First-principles data

W2S3Se in P3m1 was studied in DFT (LDA), where its volume equals 17.7 Å³ per atom.
Within DFT-PBE, KScZr2O6 in I-42m is found to have a volume of 13.2 Å³ per atom.
CsCu4As3 in P4/mmm was studied in DFT-r2SCAN, where its volume equals 20.7 Å³ per atom.
Within AM05, In2ScAlO6 in P-6m2 is found to have a volume of 12.0 Å³ per atom.
La2YTaO7 in Cmmm was studied in DFT-PBE, where its volume equals 15.0 Å³ per atom.
In the lab, Ni (Fm-3m) shows a volume of 10.94 Å³/atom (diffraction). Within MS2, Ni (nickel) (FM state) is found to have a volume of 10.5 Å³ per atom.
Within rev-vdW-DF2, GeZnO2 in Pmma is found to have a volume of 15.5 Å³ per atom.
In6As5N in P31m (-2.4% biaxial strain in the (0001) plane) was studied in DFT (LDA), where its volume equals 24.2 Å³ per atom.
In the lab, ZrSi (Cmcm) shows a volume of 17.49 Å³/atom (diffraction). ZrSi (zirconium monosilicide) in Cmmm was studied in PET-OMAD-S (machine-learned potential) (remark: doubtful: it relaxed to a cell whose proportions differ from the given one's by over 8%), where its volume equals 17.5 Å³ per atom.
TiSi in Cmmm (started as Amm2) was studied in DFT-PBE, where its volume equals 14.6 Å³ per atom.
Within DFT-PBE, CoCu in R-3m (uniaxial [11-20] strain of +0.75%) is found to have a volume of 11.5 Å³ per atom.
TiNb in Cmmm was studied in PET-OMat-S (machine-learned potential), where its volume equals 17.7 Å³ per atom.
NiCoB2 in P21/m (uniaxial [100] strain of -1%) was studied in PET-OMAD-S (machine-learned potential), where its volume equals 7.6 Å³ per atom.
Within rev-vdW-DF2, TiMoSTe3 in P3m1 is found to have a volume of 24.5 Å³ per atom.
ScSbSTe2 in R3m was studied in PBE+D3(BJ), where its volume equals 27.3 Å³ per atom.
Ga2TeSe in P-3m1 (uniaxial [0001] strain of -2.4%) was studied in r2SCAN+D4, where its volume equals 27.1 Å³ per atom.